Compound; Symmetry; Case; measured; Method; Remark; Calculated min. direct gap [eV]
Sr2ZrSnO6; P4/mmm; -; -; r²SCAN; -; 3.748
InAlSe3; R-3c; -; -; mBJ; -; 0.439
Li2O5Sn2; Ccc2, #37; uniaxial strain ε = +0.5% along [010]; -; PBE+D3(BJ); -; 2.109
B-O5Ta2; -; -; O5Ta2 (Amm2): band gap 4.0 eV (powder, diffuse reflectance); HSE06@PBE; -; 5.243
InGaAl2N4; P-42m; -; -; GW (G0W0 from PBE); -; 3.074
BaTiO3; Amm2; -; BaTiO3 (tetragonal, P4mm): smallest direct gap 3.13 eV (single crystal, 298 K, from k^2 extrapolation, optical absorption edge); HSEsol; -; 4.182
BaSnHf2O6; Pmm2; -; -; PBE0@PBE; -; 4.936
BaHf2O6Sr; P4/mmm, #123; uniaxial strain ε = +1% along [110]; -; HSE06@PBE; doubtful: the cells may differ in a second way, such as a distortion that only some of them made, so their differences needn't come from the stated change; 5.595
CdMgO6Sn2; R3, #146; (0001) biaxial strain, ε_∥ = +1%, ε_⊥ = 0; -; PBEsol+D3; -; 1.628
rock-salt SrTe; Fm-3m; +2.4% uniaxial strain along [001], other dimensions held; unstrained SrTe (Fm-3m): smallest direct gap 3.6 eV (optical spectroscopy); GGA-PBE; -; 2.484
In4Ga2As3Sb3; C2; +2.4% uniaxial strain along [001]; -; r²SCAN; doubtful: the gap is so narrow that the bands may be crossed or inverted; 0.036
Mg6O7Zn; C2/m, #12; (100) plane strained biaxially by +0.5%; -; GGA-PBE; -; 4.003
BiClTe; P6_3mc, #186; uniaxial strain ε = +0.75% along [0001]; unstrained BiClTe (polar hexagonal layered, P63mc): band gap 0.7 eV (optical spectroscopy); LDA; -; 1.168
GeSi2; Imma, #74; -; -; GFN1-xTB (tight binding); -; 0.660
InF3; R-3c; -; band gap 8.2 eV; LDA; -; 4.027
matlockite-type BiClO; -; at 2 GPa; BiClO (P4/nmm) at ambient pressure: smallest direct gap 3.5 eV (298 K, optical absorption); HSE06@PBE; -; 4.080
Cs2SnBrClI4; I4mm; -; -; PBE0@PBE; -; 1.981
monoclinic Cl6K2Te; -; -; -; HSEsol; -; 3.761
La2LuO6Y; P3m1, #156; -; -; GGA-PBEsol; -; 4.187
K2NbO6Ta; P4/mmm, #123; at 4 GPa; -; HSE06@PBE; -; 3.904
H3TeCCl3; P2_1/c, #14; uniaxial strain ε = +1% along [010]; -; HSE06@PBE; -; 4.119
SnGeSi4N8; Pm; -2.4% uniaxial strain along [100]; -; GGA-PBE; -; 2.756
MoS3Se5W3; Cm, #8; (100) plane strained biaxially by +1.6%; -; PBE+D3(BJ); -; 1.330
ordered Ge0.25Si0.75; R3m, #160; (0001) biaxial strain, ε_∥ = +2%, ε_⊥ = 0; -; GFN1-xTB (tight binding); -; 0.856